Calculated properties

crystal; symmetry; case; theory; remark; result; observed
InCo2FeN; P2/m, no. 10; Cr on the Co site, 1 in 12; r2SCAN; -; "unit-cell edge length a 3.819 Å; b lattice parameter 3.899 Å; lattice constant c 3.882 Å; avg. dopant–NN distance (2 neighbors) 1.999 Å; per-atom volume change ΔV/V_0 1.239 %"; -
SnS; P4/nmm; (100) surface, 10.4 Å film; PBEsol; -; ionisation energy 4.33 eV; SnS (Pnma): ionisation energy 4.71 eV (single crystal, (100) face, XPS valence band edge and secondary electron cutoff)
germania; C2/m, no. 12; (001)-oriented surface, 10.5 Å film; HISS; doubtful: it includes the strain energy of another functional's geometry; E_surf 0.67 J m-2; -
VTl2Cl5F; I4mm, no. 107; -; r2SCAN; -; ΔE_f -1.59 eV per atom; -
GaBSb2; R3m, no. 160; Sn on the Ga site, 14.3% Sn; PBEsol; -; "unit-cell edge length a 4.009 Å; lattice constant c 20.18 Å; avg. dopant–NN distance (4 neighbors) 2.740 Å; per-atom volume change ΔV/V_0 1.800 %"; -
TiSn4S5Se5; -; sheet; HSE03; -; ionisation energy 6.37 eV; -
Ti2Zr2Se5Te3; P1, no. 1; -; rVV10; -; "unit-cell edge length a 6.558 Å; b lattice parameter 7.438 Å; lattice constant c 7.440 Å"; -
Zr4SeS3; I4mm, no. 107; -; GFN1-xTB (tight binding); -; volume 20.4 Å³ per atom; -
Sr2Pd; I4/mcm; -; HSE12s; -; theoretical band-gap energy 0.00 eV; -
RhNb; P4/mmm, no. 123; Cu on the Rh site, 1 in 16; r2SCAN; doubtful; substitution energy 0.95 eV; -
Rh2BaB2; I4/mmm, no. 139; (101)-oriented surface, 7.3 Å film; HSE06; -; electron work function 3.80 eV; -
PdPtSc2; Fm-3m, no. 225; neutral Pd on the Sc site, 32-atom cell; r2SCAN; -; density of states N(E) averaged over approximately E_F ± 0.4 eV 0.558 states/eV per atom; -